Simulation summary

Calculations on cubic TaMnCoAl (space group F-43m, No. 216) (4.5 GPa) with WC yield a V/N of 13 Å³ per atom.

With r²SCAN, we obtain for cubic TiNbZn4 (space group F-43m, No. 216) a V/N of 15 Å³ per atom.

With AM05, we obtain for A15 trivanadium silicide a V/N of 13 Å³ per atom. As measured, it has a volume of 13.30 Å³/atom (diffraction).

With optPBE-vdW, we obtain for Si3C2Ge (space group Cm) a V/N of 14 Å³ per atom.

Calculations on In3Sn (space group Pm-3m) with PET-OMat-S (machine-learned potential) yield a V/N of 28 Å³ per atom.

With mBEEF, we obtain for cubic LaYAuZn (space group F-43m, No. 216) a V/N of 25 Å³ per atom.

With HSE06, we obtain for orthorhombic ordered PtSi0.25Ge0.75 (space group Pmm2, No. 25) a V/N of 20 Å³ per atom.

Calculations on CoBi2O6 (space group P-31m) (+0.8% uniaxial strain along [0001]) with r²SCAN yield a V/N of 13 Å³ per atom.

With r²SCAN, we obtain for PrSF (space group P4/nmm) a V/N of 18 Å³ per atom. In the lab, it shows a volume of 18.13 Å³/atom (diffraction).

Calculations on NiSi (space group P4/nmm) with HSEsol+SOC yield a V/N of 11 Å³ per atom. When NiSi (Pnma) is measured, the volume is 12.10 Å³/atom (diffraction).

With HSE06, we obtain for Zr4PtAg (space group P4/mmm) a V/N of 21 Å³ per atom.

Calculations on monoclinic RbTaSCl4 (space group C2, No. 5) (-2% (010) biaxial strain) with PBEsol yield a V/N of 27 Å³ per atom.

Calculations on tetragonal PdNi2Tl (space group P4/mmm, No. 123) with r²SCAN yield a V/N of 14 Å³ per atom.

With PBEsol, we obtain for Ruddlesden-Popper Ba2ZrO4 (+1% strain applied along the [100] axis) a V/N of 17 Å³ per atom. When unstrained Ba2ZrO4 (I4/mmm) is measured, the volume is 17.16 Å³/atom (diffraction).

Calculations on monoclinic HfO2 (space group P21/c) (-1.2% uniaxial strain along [100]) with PET-MAD-S 1.6 (machine-learned potential) yield a V/N of 12 Å³ per atom. Experimentally, unstrained HfO2 (P21/c) has a volume of 11.53 Å³/atom (diffraction).

With r2SCAN+rVV10, we obtain for Ti3Zr3Au2 (space group R32) a V/N of 19 Å³ per atom.